First-principles data

* As1 Co6 Ge2 Mn3 in #164: DFT-r2SCAN largest local moment 3.27 μB, spontaneous magnetization 1.34 T, unsigned degree of spin polarisation at EF 97 %, min(E_non-FM) − EFM 108 meV per magnetic atom
* SrCaSb in I4/mmm: r2SCAN+rVV10 total magnetic moment per atom 0.00 Bohr magnetons per atom
* Cu1 Mn2 Rh1 in #139: DFT-r2SCAN ρ 8.61 g/cm3, atomization energy per atom 4.28 eV per atom, density of states at the Fermi energy 0.12 per eV per atom
* Co1 In2 Ni5 in #38: DFT-r2SCAN ρ 9.43 g/cm3, formation energy with respect to competing phases 112 meV per atom, atomization energy per atom 4.10 eV per atom, density of states at the Fermi energy 0.60 per eV per atom
* Cs1 Pd1 Rb1 in #216: DFT-r2SCAN calculated Eg (direct) 1.12 eV
* Co3V2O10 in R-3m: DFT-r2SCAN E_f -1.69 eV per atom
* B2 C1 Mn2 Nb1 in #65: DFT-PBE E_f -0.49 eV per atom
* Ce1 Mg1 in #123: DFT-r2SCAN ρ 4.55 g/cm3, formation energy with respect to competing phases 30 meV per atom, atomization energy per atom 2.86 eV per atom, density of states at the Fermi energy 1.01 per eV per atom
* Mn1 O4 Tl1 in #62: DFT-r2SCAN E_f -1.22 eV per atom
* Co2 S4 Zn1 in #62: DFT-r2SCAN (remark: the crystal is unstable) negative of the reaction energy for O2 uptake 4.32 eV per molecule
* Ge1 K1 La1 S4 in #4: DFT-r2SCAN cell volume per atom 27.1 Å³ per atom
* Fe2 K1 Se3 in #63: r2SCAN+rVV10 largest local moment 3.16 μB, spontaneous magnetization 0.00 T, min(E_non-FM) − EFM -483 meV per magnetic atom [expt.: ordered moment 2.1 μB (for Fe, give or take 0.1, at 5 K, by neutron diffraction, on a polycrystal)]